Simulation summary

When a nanosheet of monoclinic MnTe2S6 [C2/m, No. 12] (2 layers thick) is calculated with DFT (LDA), the electron affinity is 5.7 eV. When a neutral S vacancy defect (next to 1 Re and 2 Ta) in a sheet of ReMoTaS6 (27-site supercell) is calculated with r2SCAN+rVV10, the electron affinity is 4.8 eV. When a (010)-oriented surface of monoclinic BaAs3 [P21/c, No. 14] (7.8 Å slab) is calculated with EV93, the electron affinity is 3.4 eV. We ran optB88-vdW on a (100)-oriented surface of orthorhombic TiCaN2 [Pmmn, No. 59] (5.4 Å slab) and found that its electron affinity is 2.3 eV. When the (11-20) surface of HgZn3Se4 [P3m1] (4.1 Å film) is calculated with optB88-vdW, the electron affinity is 3.6 eV. When the (100) surface of In5As4Sb [Imm2] (8.7 Å film) is calculated with DFT-r2SCAN, the electron affinity is 3.9 eV. When a (010) film of Ag2PdF4 (about 9 Å thick (on the ordered crystal's own axes), with H for the outermost F) is calculated with DFT-r2SCAN, the electron affinity is 4.7 eV. When a (010)-oriented surface of orthorhombic TaYN2O [Pmc21, No. 26] (12.2 Å slab) is calculated with r2SCAN+D3(BJ), the electron affinity is 2.7 eV. We ran HSE06+D3(BJ) on a nanosheet of hexagonal Ga2TeS [P63mc, No. 186] (2 layers thick) (remark: doubtful) and found that its electron affinity is 3.6 eV. We ran DFT-PBEsol on Te incorporated on the As sublattice in a sheet of AsP3 (1 out of 12) (remark: doubtful) and found that its electron affinity is 4.4 eV. We ran DFT-HSE06 on a nanosheet of monoclinic NbTlOBr4 [C2, No. 5] (1 layer thick) and found that its electron affinity is 5.2 eV. When a nanosheet of monoclinic Bi2Sb2S3Te3 [P2/m, No. 10] (1 layer thick) is calculated with TASK, the electron affinity is 4.3 eV. When a (100)-oriented surface of tetragonal Pb2SSe [P4/nmm, No. 129] (13.0 Å slab) is calculated with DFT-r2SCAN, the electron affinity is 3.4 eV. When a (11-20)-oriented film of KCs2I3 (thickness ≈ 10 Å, indexed as {110} in the underlying cubic cell) is calculated with DFT-PBEsol, the electron affinity is 1.7 eV. We ran DFT-r2SCAN on a (110)-oriented surface of zinc-blende aluminum arsenide [F-43m, No. 216] (12.1 Å slab) and found that its electron affinity is 4.2 eV. In experiments on AlAs (zincblende, F-43m), the electron affinity is 3.5 eV (298 K). We ran vdW-DF3-opt2 on a (100)-oriented surface of tetragonal Ag2MgGeS4 [I-4, No. 82] (14.1 Å slab) and found that its electron affinity is 5.1 eV. We ran SOGGA on a (110)-oriented surface of monoclinic copper antimony disulfide (CuSbS2) [C2/c, No. 15] (4.9 Å slab) and found that its electron affinity is 4.3 eV. When CuSbS2 (Pnma) is measured, the electron affinity is 3.43 eV (XPS). When a (100)-oriented surface of tetragonal AuYO [P4/nmm, No. 129] (9.5 Å slab) is calculated with HISS+SOC, the electron affinity is 3.5 eV. We ran r2SCAN+rVV10 on a (010)-oriented surface of orthorhombic WHfMn2O8 [Cmmm, No. 65] (7.0 Å slab) (remark: not the ground state) and found that its electron affinity is 5.5 eV. We ran N12-SX on the (11-20) surface of In3Ga2P4Sb [R3m] (8.2 Å film) and found that its electron affinity is 3.5 eV. We ran r2SCAN-L on a (100)-oriented surface of tetragonal tin monosulfide (SnS) [P4/nmm, No. 129] (10.4 Å slab) and found that its electron affinity is 3.7 eV. When SnS (orthorhombic (GeS-type, Pnma)) is measured, the electron affinity is 3.78 eV ((100) face, photoemission plus optical absorption). When a (100)-oriented surface of orthorhombic GaInPSb [Pmm2, No. 25] (18.9 Å slab) is calculated with DFT-HSE06, the electron affinity is 3.9 eV. When a (001)-oriented surface of orthorhombic sodium monophosphide (NaP) [P212121, No. 19] (5.0 Å slab) is calculated with DFT-HSE06, the electron affinity is 1.2 eV. When a (11-20)-oriented surface of trigonal OsRuSrO6 [P312, No. 149] (5.3 Å slab) is calculated with DFT-HSE06, the electron affinity is 3.4 eV.